Ir₄Fe (space group No. 12) by r²SCAN → magnetic moment 0.0 μB per atom
TlLiZnS2 (space group I-4m2) by HSE → formation enthalpy -0.9 eV atom⁻¹
thortveitite-type magnesium pyroarsenate, uniaxial [010] strain of +2% by r²SCAN → unit-cell edge length a 6.495 Å, cell parameter along the b axis 8.708 Å, c-axis lattice parameter 4.749 Å, density ρ 3.944 g/cc, average nearest-neighbor distance 1.756 Å, min. O–1NN distance 1.683 Å [experiment: Mg2As2O7 (C2/m): a = 6.567, b = 8.524, c = 4.739 Å (X-ray diffraction, on the paper's own axes); unstrained Mg2As2O7 (thortveitite type, C2/m): density 3.982 g/cm³ (directly measured density)]
PdTa (space group No. 221) by vdW-DF3-opt1 → electronic density of states near the Fermi level (within about 0.2 eV) 1.272 states/eV per atom, Fermi-surface average of vF 4.023 10⁵ m/s, ΔE relative to P4/nmm 348.1 meV/atom
CH₆N₄O₄ (space group No. 14), under 6 GPa by PBEsol+D3 (remark: doubtful) → hole effective mass (harmonic mean over directions) 1.946 m0
AuAgCu2In (space group R3m) by r²SCAN → electronic density of states near the Fermi level (within about 0.2 eV) 0.311 states/eV per atom
Y₂C₃N₆ (space group No. 12), (001) plane strained biaxially by +2.4% by PET-OMat-S (machine-learned potential) → E_strain 6.880 meV/atom, average in-plane stress (tensile positive) 3.456 GPa
Pb5STe4 (space group R-3m) by HSE → strong optical absorption onset E_onset at 10 μm⁻¹ 1.723 eV, spectral reflectance at 589 nm 60.11 %, refractive index n (λ = 589 nm) 6.870, k at 589 nm 2.638, refractive index n (λ = 193 nm) 1.185, k at 193 nm 1.256
Mo3Co4Ni5 (space group P4/mmm), -1.5% uniaxial strain along [110] by r²SCAN → volume 11 Å^3/atom
KTlZn2P2 (space group P-3m1) by r²SCAN → B0 45 GPa
boron triiodide (space group No. 176), under 8 GPa by r²SCAN+D3(BJ) → hole effective mass (harmonic mean over directions) 0.537 m0
tetragonal WO3 (space group P4/ncc), +1.5% uniaxial strain along [001], other dimensions held by HSE → theoretical smallest direct gap 2.160 eV, median ħω of optical transitions 5.962 eV [experiment: unstrained WO3 (P21/c): smallest direct gap 3.5 eV (direct optical gap, photoelectrochemical)]
ZnNi₆Sc (space group No. 187) by SevenNet-l3i5 (machine-learned potential) (remark: without LO-TO splitting) → top zone-centre optical mode 269 1/cm
Al₆RhIrTa₄ (space group No. 164) by PET-OMAD-S (machine-learned potential) (remark: without LO-TO splitting) → top zone-centre optical mode 530 1/cm
tristrontium dibismuthide (space group No. 167) by r²SCAN → formation enthalpy -1.0 eV atom⁻¹
CuMo (space group No. 51) by r²SCAN+SOC → volume 14 Å^3/atom
Mn3Fe2Co2 (space group Fmmm), at 1.5 GPa by r²SCAN → theoretical E_gap 0.0 eV
AlTi₅ZrAs₂ (space group No. 38) by r²SCAN → electronic density of states near the Fermi level (within about 0.2 eV) 0.401 states/eV per atom
Ba3W2O9 (space group R-3m) by r²SCAN → volume 14 Å^3/atom [experiment: Ba3W2O9 (R-3c): volume 14.80 Å³/atom (diffraction)]
antimony (space group No. 229), under 1 GPa by HSE → electronic density of states near the Fermi level (within about 0.2 eV) 0.519 states/eV per atom, Fermi-surface average of vF 16.85 10⁵ m/s
ordered Sn₀.₄Ge₀.₃Si₀.₃ (space group No. 44) by r²SCAN → electronic density of states near the Fermi level (within about 0.2 eV) 0.029 states/eV per atom
GaNiW₄S₈ (space group No. 216) by GGA-PBEsol → minimum optical phonon frequency ω_min at the Γ point (imaginary modes negative) 107.4 1/cm
SnCoIrSc (space group No. 216) by v2-sregTM → magnetic moment 0.3 μB per atom
Ti2NbPt (space group Ama2) by MACE-MPA-0 (machine-learned potential) → volume 16 Å^3/atom